| Formula | Space group | System | Method | Remark | Result | experimental value |
|---|---|---|---|---|---|---|
| Al4AsSb3 | R3m, no. 160 | - | GGA-PBEsol | - | mean atomic volume 27.7 Å3/atom | - |
| yttrium niobate | Cmmm, no. 65 | at 5 GPa | LDA | - | hole conductivity effective mass (directional harmonic mean) 2.204 m0 | - |
| NaSnP | P63mc | - | GGA-PBE | - | calculated minimum direct band gap 1.004 eV | - |
| NaBiGe2P4 | I-4 | - | GGA-PBE | - | lattice parameter a 6.521 Å; lattice constant c 9.070 Å; crystallographic density Dx 4.315 g/cm3; average nearest-neighbor distance ⟨dNN⟩ 2.459 Å | - |
| MoReSe4 | Cm, no. 8 | - | r2SCAN+rVV10 | - | DOS within ~0.2 eV of EF 0.416 states/eV per atom | - |
| CuAu-ordered InGaP2 | P-4m2 | - | GGA-PBEsol | - | mean atomic volume 22.6 Å3/atom | - |
| ZrHf2O6 | C222 | - | GGA-PBEsol | - | ε(0) 4.7 | - |
| calcite-type GaBO3 | R-3c | +1% biaxial strain in the (10-10) plane | LDA | doubtful | hole conductivity effective mass (directional harmonic mean) 1.429 m0 | - |
| inverse perovskite Ba3PbO | - | - | GGA-PBEsol | - | enthalpy of formation -1.41 eV/atom | - |
| PtRhAl2 | P4/mmm, no. 123 | at 12 GPa | PET-OMat-S (machine-learned potential) | - | mean atomic volume 13.4 Å3/atom | - |
| VMo2CrN4 | P-6m2, no. 187 | +3.6% shear strain between [11-20] and [0001] | GGA-PBE | - | DOS within ~0.2 eV of EF 0.469 states/eV per atom | - |
| In2GaAlO6 | R3, no. 146 | -1.6% biaxial strain in the (0001) plane | WC | - | electron band mass 0.21 m0 | - |
| BaMg2Bi2 | P-3m1, no. 164 | - | GGA-PBE | - | polycrystalline shear modulus in the Voigt-Reuss-Hill approximation 20.79 GPa; Young's modulus (Voigt–Reuss–Hill average) 51.24 GPa; c11 60.44 GPa; c12 18.10 GPa; c13 18.16 GPa | - |
| zinc-blende AlAs | F-43m | at 2 GPa | LDA | - | mean clamped-ion dielectric constant 9.423 | AlAs (F-43m) at ambient pressure: electronic permittivity 8.16 |
| hafnium oxide | Pbca, no. 61 | +1.6% biaxial strain in the (001) plane | SevenNet-0 (machine-learned potential) | - | mean atomic volume 11.9 Å3/atom | unstrained HfO2 (Pbca): volume 11.04 Å³/atom (diffraction) |
| Si2SeCTe5 | P3m1, no. 156 | - | rev-vdW-DF2 | - | mean atomic volume 24.6 Å3/atom | - |
| β′-AgZn | Pm-3m, no. 221 | - | GGA-PBE | without LO-TO splitting | ω_max(Γ) 144 cm^-1 | - |
| β-MnO2 | P42/mnm | - | optB86b-vdW | not the ground state | highest spin magnetic moment among all atomic sites 2.672 μ_B | ordered moment 2.34 μB (rutile, for Mn, neutron scattering) |
| Ga2PbGeI2 | - | two-dimensional crystal | SevenNet-l3i5 (machine-learned potential) | - | enthalpy of formation -0.19 eV/atom | - |
| WSnSe4 | P-6m2 | - | rev-vdW-DF2 | - | enthalpy of formation -0.21 eV/atom | - |
| Zr2Ga | I4/mcm, no. 140 | - | CHGNet 0.3.0 (machine-learned potential) | - | mean atomic volume 20.7 Å3/atom | volume 20.39 Å³/atom (diffraction) |
| magnesium titanate | P4mm, no. 99 | - | r²SCAN | doubtful | electron band mass 1.02 m0 | - |
| Zn2SeTe | R3m, no. 160 | - | LDA | - | mean atomic volume 25.0 Å3/atom | - |
| zinc blende indium phosphide | - | +2% biaxial strain in the (001) plane | GFN1-xTB (tight binding) | without LO-TO splitting | ω_max(Γ) 325 cm^-1 | unstrained InP (zinc blende (B3), F-43m): highest zone-centre phonon 306.9 cm⁻¹ (confocal micro-Raman) |